Simulation summary

With PET-OMat-S (machine-learned potential), we obtain for Sn3Si5 (space group P-43m) a polycrystalline P-wave velocity of 5.277 km/s, a transverse wave speed cT in a polycrystalline solid of 3.084 km/s and a Debye temperature ΘD from the average sound velocity of 344.7 K.
With PBE, we obtain for rock-salt SrTe (space group Fm-3m) a polycrystalline P-wave velocity of 3.711 km/s, a transverse wave speed cT in a polycrystalline solid of 2.188 km/s and a Debye temperature ΘD from the average sound velocity of 215.3 K.
Calculations on spinel Al2CdS4 with r²SCAN+rVV10 yield a polycrystalline P-wave velocity of 6.200 km/s, a transverse wave speed cT in a polycrystalline solid of 3.153 km/s and a Debye temperature ΘD from the average sound velocity of 392.0 K.
Calculations on Ge3As4 (space group P-43m) with PET-OMAD-S (machine-learned potential) yield a polycrystalline P-wave velocity of 3.808 km/s, a transverse wave speed cT in a polycrystalline solid of 2.069 km/s and a Debye temperature ΘD from the average sound velocity of 242.8 K.
With PET-OMat-S (machine-learned potential), we obtain for Ga3AlSbAs3 (space group R3m) a polycrystalline P-wave velocity of 4.657 km/s, a transverse wave speed cT in a polycrystalline solid of 2.741 km/s and a Debye temperature ΘD from the average sound velocity of 308.2 K.
With PBEsol, we obtain for zinc-blende HgSe (space group F-43m) (remark: doubtful) a polycrystalline P-wave velocity of 2.901 km/s, a transverse wave speed cT in a polycrystalline solid of 1.220 km/s and a Debye temperature ΘD from the average sound velocity of 133.6 K. As measured, it has a Debye temperature of 151 K (zincblende, from elastic constants, low-temperature limit).
With GFN1-xTB (tight binding), we obtain for SnGeSi10 (space group Cm) a polycrystalline P-wave velocity of 6.948 km/s, a transverse wave speed cT in a polycrystalline solid of 3.847 km/s and a Debye temperature ΘD from the average sound velocity of 449.8 K.
Calculations on BeZn5O6 (space group P31m) with PBE yield a polycrystalline P-wave velocity of 6.258 km/s, a transverse wave speed cT in a polycrystalline solid of 3.104 km/s and a Debye temperature ΘD from the average sound velocity of 462.1 K.
With MACE-MPA-0 (machine-learned potential), we obtain for Al4Sb3As (space group P-43m) a polycrystalline P-wave velocity of 4.747 km/s, a transverse wave speed cT in a polycrystalline solid of 2.568 km/s and a Debye temperature ΘD from the average sound velocity of 280.6 K.
Calculations on PtRbCsCl6 (space group F-43m) with PBEsol yield a polycrystalline P-wave velocity of 2.318 km/s, a transverse wave speed cT in a polycrystalline solid of 1.323 km/s and a Debye temperature ΘD from the average sound velocity of 143.8 K.
With PET-MAD-S 1.6 (machine-learned potential), we obtain for Ga2Al2As3Sb (space group Pmm2) a polycrystalline P-wave velocity of 4.925 km/s, a transverse wave speed cT in a polycrystalline solid of 2.827 km/s and a Debye temperature ΘD from the average sound velocity of 322.5 K.
With PET-MAD-S 1.6 (machine-learned potential), we obtain for Al2Ga3In3Sb8 (space group Cm) a polycrystalline P-wave velocity of 3.844 km/s, a transverse wave speed cT in a polycrystalline solid of 2.134 km/s and a Debye temperature ΘD from the average sound velocity of 224.5 K.
Calculations on In4SbP3 (space group P-43m) with LDA yield a polycrystalline P-wave velocity of 4.351 km/s, a transverse wave speed cT in a polycrystalline solid of 2.296 km/s and a Debye temperature ΘD from the average sound velocity of 254.5 K.
Calculations on Ga2In2P2SbAs (space group Pm) with PET-MAD-S 1.6+D3(BJ) (machine-learned potential) yield a polycrystalline P-wave velocity of 4.541 km/s, a transverse wave speed cT in a polycrystalline solid of 2.524 km/s and a Debye temperature ΘD from the average sound velocity of 285.4 K.
With PBEsol, we obtain for SiGe5C6 (space group P31m) a polycrystalline P-wave velocity of 8.174 km/s, a transverse wave speed cT in a polycrystalline solid of 5.098 km/s and a Debye temperature ΘD from the average sound velocity of 731.0 K.
With revPBE, we obtain for InN (space group F-43m) (remark: doubtful) a polycrystalline P-wave velocity of 5.140 km/s, a transverse wave speed cT in a polycrystalline solid of 2.662 km/s and a Debye temperature ΘD from the average sound velocity of 346.8 K. Measurements on InN (P63mc) find a Debye temperature of 660 K (calorimetric, fit over narrow temperature range, heat capacity Debye fit).
Calculations on rock-salt AgBr (space group Fm-3m) with GFN1-xTB (tight binding) yield a polycrystalline P-wave velocity of 3.341 km/s, a transverse wave speed cT in a polycrystalline solid of 1.322 km/s and a Debye temperature ΘD from the average sound velocity of 152.2 K. In experiments on AgBr (Fm-3m), the longitudinal speed of sound is 3.06 km/s (low temperature, LA phonon velocity near zone centre) and the Debye temperature is 140 K (calorimetric).
Calculations on Si2TeS3 (space group C2) with PBE yield a polycrystalline P-wave velocity of 3.804 km/s, a transverse wave speed cT in a polycrystalline solid of 2.310 km/s and a Debye temperature ΘD from the average sound velocity of 254.9 K.
Calculations on clausthalite (PbSe) with rVV10+SOC yield a polycrystalline P-wave velocity of 3.240 km/s, a transverse wave speed cT in a polycrystalline solid of 1.805 km/s and a Debye temperature ΘD from the average sound velocity of 192.1 K. Measurements on it find a longitudinal speed of sound of 3200 m/s (300 K, ultrasonic pulse-echo), a transverse speed of sound of 1760 m/s, or 1.76 km/s (NaCl type) and a Debye temperature of 156 K (0 K).
With PBE+D3(BJ), we obtain for Cd6SeSTe4 (space group P3) a polycrystalline P-wave velocity of 3.347 km/s, a transverse wave speed cT in a polycrystalline solid of 1.539 km/s and a Debye temperature ΘD from the average sound velocity of 162.4 K.
Calculations on cubic diamond (C) with PBEsol yield a polycrystalline P-wave velocity of 18.03 km/s, a transverse wave speed cT in a polycrystalline solid of 12.19 km/s and a Debye temperature ΘD from the average sound velocity of 2226 K. In the lab, it shows a longitudinal speed of sound of 17.5 km/s (diamond), a transverse speed of sound of 12300 m/s (diamond) and a Debye temperature of 1860 K (diamond).
Calculations on In4HgMgS8 (space group F-43m) with PBEsol yield a polycrystalline P-wave velocity of 4.539 km/s, a transverse wave speed cT in a polycrystalline solid of 2.162 km/s and a Debye temperature ΘD from the average sound velocity of 256.0 K.
Calculations on perovskite SnBaO3 with PBE yield a polycrystalline P-wave velocity of 6.063 km/s, a transverse wave speed cT in a polycrystalline solid of 3.588 km/s and a Debye temperature ΘD from the average sound velocity of 483.8 K. When it is measured, the longitudinal speed of sound is 6373 m/s (ceramic, 95% dense, ultrasonic pulse-echo), the transverse speed of sound is 3333 m/s, or 3.333 km/s (cubic, single crystal, 298 K) and the Debye temperature is 497 K (single crystal, calorimetric, flux-grown, undoped).
With LDA, we obtain for Al2GaLuO6 (space group R3) a polycrystalline P-wave velocity of 7.124 km/s, a transverse wave speed cT in a polycrystalline solid of 3.814 km/s and a Debye temperature ΘD from the average sound velocity of 594.8 K.
Calculations on In4Sb3P (space group P-43m) with PBE yield a polycrystalline P-wave velocity of 3.588 km/s, a transverse wave speed cT in a polycrystalline solid of 1.961 km/s and a Debye temperature ΘD from the average sound velocity of 201.3 K.
Calculations on Ga3InB2P6 (space group C2) with PBEsol yield a polycrystalline P-wave velocity of 6.652 km/s, a transverse wave speed cT in a polycrystalline solid of 3.905 km/s and a Debye temperature ΘD from the average sound velocity of 496.8 K.
Calculations on zinc-blende AlP (space group F-43m) with GFN1-xTB (tight binding) yield a polycrystalline P-wave velocity of 7.227 km/s, a transverse wave speed cT in a polycrystalline solid of 4.045 km/s and a Debye temperature ΘD from the average sound velocity of 482.1 K. In the lab, it shows a Debye temperature of 687 K (300 K).
With PBEsol, we obtain for Th2SiGeO8 (space group I-4m2) a polycrystalline P-wave velocity of 5.944 km/s, a transverse wave speed cT in a polycrystalline solid of 2.847 km/s and a Debye temperature ΘD from the average sound velocity of 397.3 K.
With PBEsol, we obtain for TiTlKF6 (space group P3m1) a polycrystalline P-wave velocity of 2.999 km/s, a transverse wave speed cT in a polycrystalline solid of 1.468 km/s and a Debye temperature ΘD from the average sound velocity of 197.3 K.
With revPBE+D3(BJ), we obtain for MgO (space group Fm-3m) a polycrystalline P-wave velocity of 9.739 km/s, a transverse wave speed cT in a polycrystalline solid of 6.191 km/s and a Debye temperature ΘD from the average sound velocity of 959.6 K. Measurements on MgO (Fm-3m) find a longitudinal speed of sound of 9.707 km/s (rock salt, 300 K, Hill average from single-crystal constants, ultrasonic pulse), a transverse speed of sound of 6.04 km/s (rock salt, polycrystal) and a Debye temperature of 940 K.
With revPBE, we obtain for zinc-blende GaN (space group F-43m) a polycrystalline P-wave velocity of 7.323 km/s, a transverse wave speed cT in a polycrystalline solid of 4.119 km/s and a Debye temperature ΘD from the average sound velocity of 590.3 K. As measured, GaN (P63mc) has a longitudinal speed of sound of 7.8 km/s (from the single-crystal elastic constants), a transverse speed of sound of 4.44 km/s (from the single-crystal elastic constants) and a Debye temperature of 608 K.
Calculations on AlSb (space group F-43m) with PBE yield a polycrystalline P-wave velocity of 4.637 km/s, a transverse wave speed cT in a polycrystalline solid of 2.656 km/s and a Debye temperature ΘD from the average sound velocity of 282.4 K. In the lab, it shows a longitudinal speed of sound of 4.85 km/s (298 K), a transverse speed of sound of 2.84 km/s and a Debye temperature of 292 K (referred to 0 K).